Mg6Si2N (space group Fm-3m), Co substituting for Mg, 1 in 48 by optPBE-vdW (remark: doubtful: it includes the strain energy of another functional's geometry) => energy of substitution 1.05 eV
Al8Mo3 (space group C2/m), W(Mo) center (11-fold site), 1-in-9 replacement by rev-vdW-DF2 (remark: doubtful: it includes the strain energy of another functional's geometry) => energy of substitution 0.57 eV
KInP (space group P-1) by BEEF-vdW => hole conductivity effective mass (directional harmonic mean) 0.961 m0
HgCa2Br6 (space group C2/m) by rVV10 (remark: without LO-TO splitting) => highest-frequency Γ mode without LO–TO splitting 228 1/cm
GeTe (space group P3m1) by vdW-DF-C09 => V/N 30.3 Å³/atom; vs measured: GeTe (Fm-3m): volume 26.81 Å³/atom (diffraction)
Zn2Ni3Co5Ti6 (space group Pm) by MACE-MPA-0 (machine-learned potential) => bulk modulus K 163 GPa
InZr4Ti (space group P2/m) by r2SCAN+SOC => V/N 21.8 Å³/atom
Cd2Th (space group P6/mmm), (11-20) slab, 5.0 Å thick by HSE06 (remark: doubtful: it includes the strain energy of another functional's geometry) => specific surface energy 0.94 J/m^2
NbYN2 (space group P63/mmc), (11-20) slab, 7.9 Å thick by MS1 => calculated band gap Eg 0.00 eV
PtSn2S3Se3 (space group P3m1), Ge(Sn) center (site 2 of 2), 1-in-8 replacement by r2SCAN+D3(BJ) => energy of substitution 0.92 eV
TiNb3C2N2 (space group I4/mmm), neutral Nb vacancy (next to 4 C and 2 N), 32-atom cell, from the pure elements by r²SCAN => formation energy 3.32 eV
Cu2NiSr (space group R-3m) by PBEsol => V/N 18.6 Å³/atom
Ni2PtRu (space group I-4m2) by MVS => density of electronic states g(E) within roughly 0.2 eV on either side of the Fermi level 1.377 states/eV per atom, average electron speed at the Fermi level 2.499 10⁵ m/s
Zn4SiGeO8 (space group I-4) by rigid-ion Morse (force field) => V/N 11.7 Å³/atom
Al2CuNi3 (space group Cmmm), Va(Ni)× center (next to 4 Al, 4 Cu and 4 Ni), supercell of 36 atoms by PBEsol => density of electronic states g(E) within roughly 0.4 eV on either side of the Fermi level 0.471 states/eV per atom
ScPtAgIn (space group F-43m), (110) surface, 9.3 Å film by r²SCAN => work function φ 4.17 eV